First-principles data

We ran B3LYP on Al$_{2}$FeO$_{4}$ (space group Fd$\bar{3}$m, #227) and found that its mean atomic volume is 9.8 Å^3/atom. In the lab, it shows a volume of 9.69 Å³/atom (diffraction).
We ran B3LYP on PdCs$_{2}$Se$_{8}$ (space group I4$_{1}$/acd, #142) and found that its lattice parameter along the a axis is 15.692 Å and its lattice parameter c is 14.012 Å.
When cubic Rb$_{2}$S is calculated with revTPSS, the ΔE$_{f}$ is -1.07 eV per atom. Measurements on Rb2S (Fm-3m) find a formation enthalpy of -83.2 kcal/mol (298 K).
When Sr2YNbO6 (space group P21/c) is calculated with GGA-PBE, the lattice parameter along the a axis is 5.836 Å, the b lattice parameter is 5.927 Å, the lattice parameter c is 10.124 Å and the β angle is 124.98 deg.
When naquite (FeSi) is calculated with PBEsol, at 300 K with vibrations, on the crystal relaxed again in that, the mean atomic volume is 10.8 Å^3/atom.
We ran rVV10 on beta-MoMgO$_{4}$ and found that its mean atomic volume is 13.7 Å^3/atom. Measurements on MoMgO4 (C2/m) find a volume of 13.23 Å³/atom (293 K, diffraction).
We ran optB86b-vdW on NiGd (space group Cmcm, #63) and found that its mean atomic volume is 20.0 Å^3/atom. Measurements on it find a volume of 20.66 Å³/atom (diffraction).
We ran HSEsol on V$_{4}$O$_{7}$ (space group P$\bar{1}$, #2) and found that its lattice parameter along the a axis is 5.479 Å, its b lattice parameter is 6.778 Å, its lattice parameter c is 6.903 Å, its interaxial angle alpha is 63.49 deg, its β angle is 71.33 deg and its unit cell angle ∠(a, b) is 76.20 deg. Experimentally, it has a = 5.504 Å (four-circle X-ray diffraction, on the paper's own axes).
We ran r²SCAN on L12 Pd$_{3}$Fe and found that its lattice parameter along the a axis is 3.861 Å. In the lab, it shows a = 3.851 Å (cP4, L1_2 type).
When triclinic CuWO4 (space group P-1) is calculated with MS2, the lattice parameter along the a axis is 4.733 Å, the b lattice parameter is 4.871 Å, the lattice parameter c is 5.894 Å, the interaxial angle alpha is 87.71 deg, the β angle is 81.86 deg and the unit cell angle ∠(a, b) is 86.85 deg. When it is measured, a = 4.71, b = 5.845, c = 4.888 Å (on the paper's own axes).
We ran revPBE+D3 on B1 RbF and found that its static ε$_{r}$ is 7.2. In the lab, RbF (Fm-3m) shows a static permittivity of 6.48 (293 K).
We ran QSGW on Nb$_{2}$CaO$_{6}$ (space group Pbcn, #60) (at the r2SCAN geometry) and found that its computed minimum direct energy gap is 6.93 eV.